## orthorhombic SrMgF₄ in Cmc2₁, No. 36
r2SCAN results
volume per atom: 13.3 Å^3/atom
experimental value: SrMgF4 (P21): volume = 13.20 Å³/atom (150 K, diffraction)

## tetragonal Mg₄Rh₃Cu in I4/mmm, No. 139
r2SCAN results
Mg–Rh nearest-neighbor distance: 2.65 Å
Mg–Cu nearest-neighbor distance: 2.70 Å